First-principles data

When a 2D form of HfTiPt2Se8 [C2, #5] (2-layer) is calculated with TASK (remark: doubtful: the k-points may have missed a band edge, or a crossing of bands), the electron affinity χ is 4.65 eV. When Ge4Se7O [P1, #1] is calculated with r2SCAN meta-GGA, the electron band mass is 0.70 mₑ. We ran HISS on AlNbC2 [R-3m, #166] and found that its calculated bandgap is 0.00 eV. When a neutral vacant Au site (VAu) (next to 2 Ag and 6 In) in Au2AgIn2 [Pmmn, #59] (supercell of 30 atoms) is calculated with vdW-DF-cx, the density of electronic states g(E) within roughly 0.4 eV on either side of the Fermi level is 0.343 states/eV per atom. When a (0001)-oriented film of germanium nitride (Ge3N4) (thickness of about 8 Å, with substitution of the outermost N by As) is calculated with GGA-PBEsol, the electron affinity χ is 4.65 eV. We ran mTASK on the (0 1 0) surface plane of AuAlS2 [P2/c, #13] (3.5 Å thin film) and found that its electron affinity χ is 2.61 eV. We ran HSE06 hybrid DFT on Hg-site In (InHg) in Cu2HgSiSeTe3 [Cm, #8] (1 of 4 replaced) and found that its calculated width of the largest electronic gap close to EF is 0.290 eV and its calculated energy gap between occupied and unoccupied states is 0.000 eV. When the (11-20) surface plane of Mg4RhAu2Ag [R-3m, #166] (11.3 Å thin film) is calculated with r2SCAN+SOC, the WF is 4.17 eV. We ran HSE06 hybrid DFT on NbMo3W2CN5 [Pm, #6] and found that its calculated bandgap is 0.00 eV. We ran GGA-PBEsol on Pd substituting for Ni in Sc5Ni2Sn [Fmmm] (1 in 8) and found that its density of electronic states g(E) within roughly 0.4 eV on either side of the Fermi level is 1.150 states/eV per atom. When the (11-20) surface of CdS [R3m] (6.2 Å film) is calculated with r2SCAN+D3(BJ)-ATM, the ionization potential is 6.21 eV. In experiments on CdS (P63mc), the ionisation energy is 7.26 eV (photoemission). We ran r2SCAN meta-GGA on Ga-site Ge (GeGa) in MnCuGa [P-62m, #189] (1 of 9 replaced) (remark: doubtful) and found that its total magnetic moment per cell is 31.2 μB. We ran GGA-PBEsol on the (0 1 0) surface plane of MgZnS2 [Pmc2_1, #26] (6.8 Å thin film) and found that its ionization potential is 6.33 eV. We ran TM on the (1 0 0) surface plane of CaIrNiP2 [I-4m2, #119] (7.9 Å thin film) and found that its WF is 3.93 eV. When In-site Pb (PbIn) (site 1 of 2) in HgIn2Se2Te2 [C2, #5] (1 of 10 replaced) is calculated with HSE12s (remark: doubtful), the calculated width of the largest electronic gap close to EF is 0.467 eV and the total magnetic moment per cell is 1 μB. When Au substituting for Co (next to 8 Co and 4 Fe) in FeCo2Ni2 [I4mm] (1 in 18) is calculated with r2SCAN+rVV10 (remark: doubtful: it includes the strain energy of another functional's geometry), the energy of substitution is 0.85 eV. We ran r2SCAN meta-GGA on a neutral Cu interstitial defect (Cu_{i}) in Ba2SrReO6 [C2/m, #12] (supercell of 30 atoms) (remark: doubtful: a missing or small moment may come from starting with too little spin, or none) and found that its spin polarization around the Fermi energy is 27.32 %. When Ag-site Li (LiAg) in AgCd [Pm-3m, #221] (25% Li doping) is calculated with AM05, the density of electronic states g(E) within roughly 0.4 eV on either side of the Fermi level is 0.255 states/eV per atom. We ran GGA-PBEsol on As substituting for Si (site 2 of 2) in Mg2Si [P-62m] (1 in 18) and found that its lattice constant a is 7.004 Å, its cell parameter along the c axis is 4.099 Å, its average bond length at the dopant site (9 nearest neighbors) is 2.904 Å and its lattice volume change on a per-atom basis is 0.070 %. When the (1 1 0) surface plane of La2InGa [P4/mmm, #123] (10.7 Å thin film) is calculated with GGA-PBEsol, the density of electronic states g(E) within roughly 0.2 eV on either side of the Fermi level is 0.883 states/eV per atom. We ran r2SCAN+D3(BJ) on Zr-site Ta (TaZr) in ZrMoS2Te2 [Cm, #8] (16.7% Ta doping) and found that its lattice constant a is 13.20 Å, its length of lattice vector b is 3.507 Å, its cell parameter along the c axis is 6.133 Å, its average bond length at the dopant site (3 nearest neighbors) is 2.436 Å and its lattice volume change on a per-atom basis is -0.949 %. We ran HSE06 hybrid DFT on a neutral Zn-on-Cd antisite (ZnCd) in Cd2HgZnS4 [Pmm2, #25] (32 atoms per supercell, pure elements as reference) (remark: doubtful: it includes the strain energy of another functional's geometry) and found that its formation energy E_f is -0.33 eV. We ran r2SCAN+SOC on Pt2AgZn2 [P4/mbm, #127] (remark: doubtful: it includes the strain energy of another functional's geometry) and found that its heat of formation is -0.39 eV per atom. When the (1 0 0) surface plane of Pt2GeSi [Pmc2_1, #26] (9.1 Å thin film) is calculated with HSE06 hybrid DFT, the calculated bandgap is 0.00 eV. We ran r2SCAN+D3(BJ) on a 2D form of indium monotelluride (InTe) [R-3m, #166] (2-layer) (remark: doubtful) and found that its electron band mass is 0.32 mₑ. We ran r2SCAN meta-GGA on Sr5N2S2 [C2/m, #12] and found that its bulk modulus K is 52 GPa. When As substituting for Si in Cu2HgSiS4 [Pmn21] (1 in 4) is calculated with r2SCAN meta-GGA, the energy of substitution is 2.72 eV. We ran GGA-PBEsol on Hg substituting for Zn in MgCd2Zn2O5 [I-4m2] (1 in 10) and found that its energy of substitution is 2.51 eV. When the (11-20) surface plane of KRhF6 [R-3m, #166] (11.3 Å thin film) is calculated with r2SCAN meta-GGA, the highest spin magnetic moment among all atomic sites is 1.280 μB. When the (0 1 0) surface plane of Pd5Au4Ag2 [P-1, #2] (9.6 Å thin film) is calculated with r2SCAN meta-GGA, the density of electronic states g(E) within roughly 0.2 eV on either side of the Fermi level is 0.585 states/eV per atom. When Sr-site La (LaSr) (4-fold site) in Sr5Ge3 [I4/mcm, #140] (10% La doping) is calculated with r2SCAN meta-GGA (remark: doubtful: the average over energy may be far from the value at the Fermi level itself, and can even change the other way), the density of electronic states g(E) within roughly 0.4 eV on either side of the Fermi level is 0.330 states/eV per atom. When the (10-11) surface plane of Ag4In [R-3m, #166] (7.7 Å thin film) is calculated with r2SCAN+D3(BJ) (remark: doubtful: it includes the strain energy of another functional's geometry), the specific surface energy is 0.99 J/m2.